GGA-PBE predicts that rhombohedral lutetia in No. 167 has a mean atomic volume of 13.6 A^3/atom. In experiments on Lu2O3 (I213), the volume is 13.94 Å³/atom (diffraction).
PBE+D3(BJ) gives 3R-tantalum disulfide in No. 160 a DOS near EF (about ±0.2 eV) of 0.729 states/eV per atom and a mean magnitude of the group velocity on the Fermi surface of 2.784 10⁵ m/s.
GW (G0W0 from PBE) predicts that rhombohedral PTO in No. 160 (lattice parameters set to BaTiO3 values) (remark: doubtful: the step to a band edge, which was taken from another method's bands, may not hold here) has a calculated Eg of 3.92 eV.
PET-OMat-S (machine-learned potential) gives YTi2Si2 in P-3m1 a lowest Γ-point phonon frequency excluding acoustic modes (imaginary reported as negative) of 128.7 cm-1.
GGA-PBE gives Cd2SnMgO4 in Pmm2 (+0.8% biaxial strain in the (001) plane) a longest Sn–X distance (X = first-shell neighbor) of 2.265 Å and a strain perpendicular to the (001) plane of -1.308 %.
r²SCAN predicts that tetragonal Sr3Zr2SnO9 in No. 123 (lattice parameters set to Sr3Ti2SnO9 values) has an electron effective mass of 0.50 m0.
WC gives hexagonal cupric oxide in No. 186 (remark: doubtful: it includes the strain energy of another functional's geometry) a total-energy difference E − E_I4/mmm of 18.32 meV atom⁻¹.
GGA-PBEsol predicts that tetragonal SnSiO4 in No. 141 (remark: without LO-TO splitting) has a highest optical phonon frequency at Γ of 983 cm-1.
LDA gives hexagonal Ti3VO8 in No. 186 (remark: doubtful: it includes the strain energy of another functional's geometry) a ΔHf of -3.20 eV atom⁻¹.
AM05 predicts that tetragonal Rb2NaBiF6 in No. 123 has a calculated Eg^dir of 3.343 eV.
MACE-MPA-0 (machine-learned potential) gives trigonal LaYSc2O6 in No. 156 an elastic modulus C11 of 182.8 GPa, an elastic modulus C12 of 162.6 GPa, an elastic modulus C13 of 99.12 GPa, an elastic modulus C33 of 177.8 GPa and an elastic modulus C44 of 69.32 GPa.
SevenNet-l3i5 (machine-learned potential) gives Lu2Si2O7 in C2/m a mean atomic volume of 12.7 A^3/atom. As measured, it has a volume of 12.51 Å³/atom (293 K, diffraction).